optB88-vdW predicts that a (100)-oriented surface of La$_3$Sc (space group Imm2) (3.6 Å film) has a density of electronic states g(E) within roughly 0.2 eV on either side of the Fermi level of 2.725 states/eV per atom.

LDA gives a Br dopant on a Se site ($\mathrm{Br_{Se}}$) in Cd$_2$SeTe (space group R3m) (1 in 7) a calculated energy of the lowest unoccupied state relative to the highest occupied state of 0.000 eV.

HSE06@PBE predicts that a 2D form of InGaSe$_2$ (space group Pm) (2 layers) has an ionization potential of 6.0 eV.

PBE predicts that CoNiGeSi (space group P21) has a calculated bandgap of 0.0 eV.

MACE-MPA-0 (machine-learned potential) predicts that a S dopant on a Te site ($\mathrm{S_{Te}}$) in WMoSe$_2$Te$_2$ (space group P$\bar{6}$m2) (1 in 8) (remark: doubtful: it includes the strain energy of another functional's geometry) has a substitutional energy of -0.9 eV.

LDA predicts that HfNi4AsP (space group Cmmm) (remark: doubtful: it includes the strain energy of another functional's geometry) has an alloy formation enthalpy from the P42/mnm parent compounds HfNi$_4$As$_2$ and HfNi$_4$P$_2$ of 4.779 meV atom⁻¹.

LDA gives a (11$\bar{2}$0)-oriented surface of CaGaGeH (space group P3m1) (6.2 Å film) (remark: doubtful: it includes the strain energy of another functional's geometry) a specific surface energy of 1.0 J/m2.

r²SCAN gives neutral interstitial O ($\mathrm{O_{i}}$) in wurtzite BeO (space group P6$_3$mc) (36-atom cell, Be-rich) (remark: doubtful: it includes the strain energy of another functional's geometry) a ΔE$_f$ of 10.0 eV.

rev-vdW-DF2 predicts that a neutral Se antisite on the W site ($\mathrm{Se_{W}}$) (site 4 of 4) in W$_4$Se$_5$Te$_3$ (space group P3m1) (36-atom cell) has a calculated energy of the lowest unoccupied state relative to the highest occupied state of 0.000 eV.

LDA predicts that In3AlAs4 (space group Cm) has a smallest interatomic separation of 2.437 angstrom.

PBE+D3(BJ) gives TaMo$_3$S$_6$Se$_2$ (space group Pm) a length of lattice vector a of 5.580 angstrom, a lattice parameter b of 3.223 angstrom and a cell length c of 12.16 angstrom.

HSE06 gives BaBiO$_2$Cl (space group Cmcm) a calculated E$_g$^dir of 4.508 eV. When it is measured, the band gap is 3.71 eV (powder, UV-vis diffuse reflectance).

LDA predicts that a (100)-oriented film of Ta$_3$Ga$_2$ (about 10 Å thick) has a density of electronic states g(E) within roughly 0.2 eV on either side of the Fermi level of 0.675 states/eV per atom.

HSE06 gives a 2D form of W$_2$MoS$_3$Se$_3$ (remark: doubtful) an electron affinity χ of 3.6 eV.

MACE-MPA-0 (machine-learned potential) gives a neutral missing Sc atom ($\mathrm{v_{Sc}}$) in ScHfFe$_4$ (space group F$\bar{4}$3m) (24-atom cell, from the pure elements) a ΔE$_f$ of 2.9 eV.

HSE06@PBE gives a 2D form of PbBr$_2$ (space group Cmce) (3 layers) an ionization potential of 7.4 eV.

SevenNet-0 (machine-learned potential) gives ZrSiO$_4$ (space group P2) an enthalpy of formation of -3.0 eV/atom. Measurements on ZrSiO4 (zircon, I41/amd) find a formation enthalpy of -2033.4 kJ/mol (298 K).

LDA gives F incorporated on the O sublattice (4-fold site) in orthorhombic Na4SeSO8 (space group F222) (1/16 substitution) a net spin magnetic moment per cell of 1 μB and a largest single-site spin moment (m$_{max}$) of 0.245 μB.

PBE predicts that a neutral Al antisite on the In site ($\mathrm{Al_{In}}$) in InAlO$_3$ (space group C2/m) (30-atom cell, from the pure elements) has a ΔE$_f$ of -3.0 eV.

PBE gives SrAlGa$_3$ (space group I$\bar{4}$m2) a volume per atom of 22 A^3/atom.

PBE+D3(BJ) predicts that a S dopant on a Cl site ($\mathrm{S_{Cl}}$) in LiCl (space group R$\bar{3}$m) (under +1% of biaxial strain in the (111) plane, 12.5% S) has a net spin magnetic moment per cell of 1 μB and a largest single-site spin moment (m$_{max}$) of 0.460 μB.

PBE0 predicts that neutral interstitial P ($\mathrm{P_{i}}$) in Na$_2$PS$_3$ (space group C2/m) (36-atom cell) has a calculated energy of the lowest unoccupied state relative to the highest occupied state of 2.138 eV, a net spin magnetic moment per cell of 1 μB and a largest single-site spin moment (m$_{max}$) of 0.495 μB.

PBE+D3(BJ) gives a 2D form of Y$_2$C$_2$IBr (space group Cm) (2 layers) a density of electronic states g(E) within roughly 0.2 eV on either side of the Fermi level of 0.295 states/eV per atom.

HSE06@PBE predicts that a (001)-oriented surface of SnS$_2$ (space group Fd$\bar{3}$m) (10.5 Å film) has an electron affinity χ of 4.9 eV. When SnS2 (2H polytype, hexagonal layered, P-3m1) is measured, the electron affinity is 4.16 eV (single crystal, (001) face, 300 K, IPES and XPS secondary electron cut-off).

EAM (force field) predicts that a (111)-oriented surface of Nb (3.8 Å film) (remark: doubtful) has a specific surface energy of 2.3 J/m2. Experimentally, Nb (Im-3m) has a mean surface energy of 2.1 J/m² (high temperature, printed temperature unit doubtful).

PBE gives Sn$_4$Se$_3$S$_5$ (space group Cm) (remark: doubtful: it includes the strain energy of another functional's geometry) an enthalpy of formation of -0.3 eV/atom.

PBE gives Ta$_3$VO$_8$ (space group C222) (remark: doubtful) a calculated bandgap of 0.0 eV.

r²SCAN+D3(BJ) predicts that zincblende SnC (space group F$\bar{4}$3m) (remark: doubtful: it includes the strain energy of another functional's geometry) has an enthalpy of formation of 0.7 eV/atom.

HSEsol gives cuprite Cu$_2$O a calculated bandgap of 2.0 eV. Experimentally, it has a band gap of 2.1 eV (cuprite).

PBEsol predicts that CdZnS$_2$ (space group P3m1) has an enthalpy of formation of -0.7 eV/atom.

PBE gives a (10$\bar{1}$0)-oriented surface of Sc$_2$GaN$_3$ (space group P$\bar{3}$m1) (8.2 Å film) an electron affinity χ of 3.4 eV.

WC predicts that a (110)-oriented surface of HfTi$_2$N$_3$ (space group I4/mmm) (8.7 Å film) (remark: doubtful: it includes the strain energy of another functional's geometry) has a specific surface energy of 1.7 J/m2.